Calculated properties

- Ni3TeO6 (R3): revPBE ΔHf -0.66 eV per atom [observed: formation enthalpy = -1265 kJ/mol (powder, 298 K, transpiration vapour pressure)]
- ErFeO3 (Pnma): r2SCAN0 ΔHf -3.09 eV per atom [observed: formation enthalpy = -1400 kJ/mol (298.15 K, solid-state electrochemical cells and DSC)]
- Rb2CO3 (P21/c): PET-OMATPES (a learned potential that was trained on r2SCAN), at its own relaxed structure and not DFT's ΔHf -1.89 eV per atom [observed: formation enthalpy = -1136 kJ/mol (298 K)]
- tetragonal KBH₄, at the r2SCAN geometry: RPA ΔHf -0.44 eV per atom [observed: KBH4 (Fm-3m): formation enthalpy = -227.4 kJ/mol (298 K)]